monoclinic TaW2ReS8 (space group P2/m, no. 10) by LDA => electronic density of states near the Fermi level (within about 0.4 eV) 0.515 states/eV per atom
orthorhombic ZrTiSiGe (space group Pmm2, no. 25) by r2SCAN => electronic density of states near the Fermi level (within about 0.2 eV) 0.369 states/eV per atom
trigonal NiVOF5 (space group P3_2, no. 145) by PBE+U => total magnetic moment per atom 0.08 Bohr magnetons per atom
trigonal VSnS2Se2 (space group P3m1, no. 156) by LDA => total magnetic moment per atom 0.17 Bohr magnetons per atom
InB3N2P2 (space group P3m1) by revTPSS => electronic density of states near the Fermi level (within about 0.2 eV) 0.219 states/eV per atom
hexagonal LiPt2Sn (space group P6_3/mmc, no. 194), (0001)-plane biaxial strain: -0.75% by LDA (remark: doubtful) => electronic density of states near the Fermi level (within about 0.2 eV) 0.378 states/eV per atom
monoclinic CaTlAlN2 (space group Cm, no. 8), cell parameters taken from CaTlInN2 by PBEsol => mean nearest-neighbour (NN) spacing 2.242 angstrom, average Al-site bond length (3 nearest neighbors) 2.069 angstrom
cubic RbPbBr3 (space group Pm-3m, no. 221) by SevenNet-0 (machine-learned potential) => formation enthalpy -1.37 eV/atom
trigonal AlB5N6 (space group P3m1, no. 156), uniaxial strain ∥ [1-100]: +2% by HSE06@PBE => theoretical min. direct gap 6.174 eV
TaNb3N4 (space group C2/m), at 10 GPa by PBEsol => average volume per atom 10.2 Å^3/atom
monoclinic TaNb5Mo6Al4 (space group C2, no. 5), (001) plane strained biaxially by +2.4%, remaining dimensions unchanged by PBE => elastic strain energy 24.50 meV atom⁻¹, average in-plane stress (σxx + σyy)/2 (tensile > 0) 9.807 GPa
monoclinic SnGe6SeTe6 (space group Cm, no. 8) by PBE => shortest center-to-vertex distance in the Te coordination polyhedron 2.833 angstrom, longest Te–neighbour distance in the first coordination sphere 3.331 angstrom
GeZrO3 (space group Pm-3m) by LDA => formation enthalpy -2.37 eV/atom
monoclinic Pd3Ni3GeSi2 (space group Pm, no. 6), uniaxial strain ∥ [100]: -1.5% by PBEsol => longest Ni–neighbour distance in the first coordination sphere 2.831 angstrom, average transverse strain 0.603 %
trigonal CdZnSeTe (space group P3m1, no. 156), (10-10) plane strained biaxially by +3%, remaining dimensions unchanged by GLLB-SC => theoretical min. direct gap 0.961 eV
rhombohedral RbBe2BO3F2 (space group R32, no. 155) by PBEsol => average volume per atom 12.6 Å^3/atom; vs experiment: volume 12.53 Å³/atom (293 K, diffraction)
cubic NaBi2 (space group Fd-3m, no. 227) by PBEsol => average volume per atom 33.5 Å^3/atom
rhombohedral In2GaAuSb4 (space group R3m, no. 160) by PET-OMat-S (machine-learned potential) => lowest optical phonon frequency at Γ (imaginary shown as negative) 20.97 1/cm
monoclinic TaVSe5 (space group Pm, no. 6) by PBE+D3(BJ) => average volume per atom 27.5 Å^3/atom
trigonal ScGe2SbTe5 (space group P3m1, no. 156) by r2SCAN+rVV10 => theoretical min. direct gap 0.354 eV
orthorhombic ordered AgCl0.6I0.4 (space group Immm, no. 71) by PBE => mh* (harmonic average over directions) 0.762 m₀
Co2Zn2In2O7 (space group P63/mmc) by PBE+U => formation enthalpy -1.65 eV/atom
tetragonal Sr2FeVO6 (space group P4/mmm, no. 123) by SevenNet-0 (machine-learned potential) => average volume per atom 12.1 Å^3/atom
GeBrI, two-dimensional crystal, biaxial strain ε∥ = +1.5% by PBE => theoretical min. direct gap 2.743 eV
tetragonal La2GaAlO6 (space group P4/mmm, no. 123) by PET-OMat-S (machine-learned potential) => average volume per atom 11.5 Å^3/atom
Cs2RbInF6 (space group Fm-3m) by PBE => theoretical band gap Eg 5.37 eV
α-SnSe by r2SCAN+rVV10 => average volume per atom 27.3 Å^3/atom; vs experiment: SnSe (Fm-3m): volume 27.27 Å³/atom (diffraction)
rock-salt ZnO (space group Fm-3m), +3% biaxial strain in the (001) plane by rigid-ion Morse (force field) => average volume per atom 9.4 Å^3/atom; vs experiment: unstrained ZnO (P63mc): volume 11.80 Å³/atom (diffraction)
orthorhombic InB3N4 (space group Imm2, no. 44) by PET-OMAD-S (machine-learned potential) (remark: doubtful: it includes the strain energy of another functional's geometry) => formation enthalpy -0.15 eV/atom
WMoO6, sheet, +3% biaxial strain in its plane by PBE => elastic strain energy 14.81 meV atom⁻¹, mean in-plane stress (σxx + σyy)/2 (negative in compression) 4.169 N/m
orthorhombic Sn5CdO6 (space group Pmm2, no. 25) by PBE+D3(BJ) => electronic density of states near the Fermi level (within about 0.4 eV) 0.127 states/eV per atom
monoclinic SnGe2Si3N8 (space group Pm, no. 6), P = 15 GPa by PBEsol => electron effective mass m* 0.42 m₀